When Hf2ZrTiO8 in P-42m (-3% uniaxial strain along [110]) is calculated with MACE-MPA-0 (machine-learned potential), the atomic volume is 11 Å³/atom. We ran PET-OMAD-S (machine-learned potential) on Pb2MgBr6 in P-3m1 and found that its atomic volume is 30 Å³/atom. When gamma-platinum dibismuthide is calculated with PET-MAD-S 1.6 (machine-learned potential), the atomic volume is 27 Å³/atom. Measurements on PtBi2 (Pa-3) find a volume of 25.09 Å³/atom (diffraction). We ran GGA-PBE on SiGe in I-4m2 and found that its atomic volume is 22 Å³/atom. When Li2PdIn in F-43m is calculated with MACE-MPA-0 (machine-learned potential), the atomic volume is 17 Å³/atom. We ran AM05 on SrAg5 in P6/mmm and found that its atomic volume is 21 Å³/atom. In experiments on it, the volume is 21.47 Å³/atom (diffraction). We ran MACE-MPA-0 (machine-learned potential) on bcc bismuth (under 0.5 GPa) and found that its atomic volume is 31 Å³/atom. When Bi (R-3m) at ambient pressure is measured, the volume is 35.38 Å³/atom (diffraction). When ErGa2 in P6/mmm (+0.5% biaxial strain in the (10-10) plane) is calculated with GGA-PBEsol, the atomic volume is 20 Å³/atom. As measured, unstrained ErGa2 (P6/mmm) has a volume of 20.26 Å³/atom (diffraction). We ran GGA-PBEsol on SrSn2As2 in R-3m and found that its atomic volume is 27 Å³/atom. When SrSn2As2 (R-3m) is measured, the volume is 27.27 Å³/atom (diffraction). We ran r²SCAN on Ag2CuAl in P-6m2 (at 4 GPa) and found that its atomic volume is 15 Å³/atom. When Ag3Cu3Sn2 in Pm (ε_biax = +3% in the (001) plane) is calculated with GGA-PBEsol, the atomic volume is 17 Å³/atom. When double perovskite cesium silver indium bromide in Fm-3m is calculated with GGA-PBE, the atomic volume is 35 Å³/atom. We ran GGA-PBEsol on zinc tetraphosphide in P41212 (+2.4% [100] uniaxial strain) and found that its atomic volume is 18 Å³/atom. When ZrO2 in Pca21 is calculated with LDA (remark: doubtful), the atomic volume is 11 Å³/atom. As measured, ZrO2 (Pca21) has a volume of 11.28 Å³/atom (diffraction). When TiCrO3 in R-3 is calculated with GGA-PBE, the atomic volume is 10 Å³/atom. When Ba2SrZr3O9 in P4/mmm is calculated with SevenNet-l3i5+D3(BJ) (machine-learned potential), the atomic volume is 15 Å³/atom. We ran r²SCAN on Th5Sb3 in P63/mcm (at 4 GPa) and found that its atomic volume is 29 Å³/atom. When ZrMnNi in Amm2 is calculated with GGA-PBE, the atomic volume is 14 Å³/atom. When Zr2MoRh3 in R-3m (ε_biax = -3% in the (0001) plane) is calculated with PET-OMat-S (machine-learned potential), the atomic volume is 16 Å³/atom. We ran SevenNet-0+D3(BJ) (machine-learned potential) on ZrSn2S6 in C2/m and found that its atomic volume is 22 Å³/atom. When titanium dioxide in P3121 (ε_biax = +1.2% in the (0001) plane) is calculated with MACE-MPA-0 (machine-learned potential), the atomic volume is 20 Å³/atom. When unstrained TiO2 (P42/mnm) is measured, the volume is 10.39 Å³/atom (300 K, diffraction). When Janus SnSSe in P3m1 is calculated with rVV10, the atomic volume is 25 Å³/atom. We ran MACE-MPA-0 (machine-learned potential) on Ge6TeSe5 in Cm (+1.2% [001] uniaxial strain) and found that its atomic volume is 24 Å³/atom. When 4H-gallium selenide is calculated with rev-vdW-DF2, the atomic volume is 25 Å³/atom. In experiments on it, the volume is 24.41 Å³/atom (diffraction).